First-principles data

1. ordered Ga0.625Al0.375Te in P3m1: LDA computed lowest direct bandgap 0.696 eV
2. W2Mo2S3Se5 in Pm: HSE06@PBE computed lowest direct bandgap 1.578 eV
3. Al5InN6 in P31m, +3% biaxial strain in the (0001) plane: GW (G0W0@PBE) computed lowest direct bandgap 3.671 eV
4. C in Fd-3m: GW (G0W0@PBE) computed lowest direct bandgap 7.438 eV [experiment: smallest direct gap = 7.35 eV (diamond)]
5. Al6S7 in P21/m: PBEsol (remark: doubtful: the gap is so narrow that the bands may be crossed or inverted) computed lowest direct bandgap 0.180 eV
6. silicon dioxide in Fddd, (001) biaxial strain, ε = +1%: HSE06@PBE computed lowest direct bandgap 7.489 eV [experiment: unstrained SiO2 (P42/mnm): optical gap = 8.75 eV (single crystal, 290 K, optical absorption threshold)]
7. tetragonal potassium niobium oxide, under uniaxial strain of +2.4% in the [100] direction, other dimensions fixed: LDA computed lowest direct bandgap 2.277 eV
8. yttrium orthoaluminate in R-3c, (0001) biaxial strain, ε_∥ = +3%, ε_⊥ = 0: HSE06@PBE computed lowest direct bandgap 6.524 eV
9. Zn5MgO6 in P3m1, uniaxially strained by +1.5% along [1-100]: PBEsol computed lowest direct bandgap 0.907 eV
10. NbNaS2 in P63/mmc: HSE06@PBE computed lowest direct bandgap 1.844 eV
11. Hf2SrBaO6 in P4/mmm, shear strain of +2.25% between the [001] and [110] directions: HSE06@PBE computed lowest direct bandgap 5.577 eV
12. Mg3CdS4 in P-6m2, on the lattice of Mg3ZnS4: PBEsol computed lowest direct bandgap 2.065 eV
13. ordered ZnSe0.5Te0.5 in R3m: PBE0@PBE computed lowest direct bandgap 2.104 eV [experiment: ZnSe0.5Te0.5 (alloy, F-43m): band gap = 2.12 eV]
14. strontium hydride fluoride in F-43m, (001) biaxial strain, ε = +1.5%: GW (G0W0@PBE) computed lowest direct bandgap 7.589 eV
15. BiAg2NaTe4 in I-42m: B3LYP (remark: doubtful: the run may have ended in a false, metastable or unconverged electronic or spin state) computed lowest direct bandgap 0.281 eV
16. ordered Zn0.75Cd0.25Br2, nanosheet: r2SCAN computed lowest direct bandgap 4.098 eV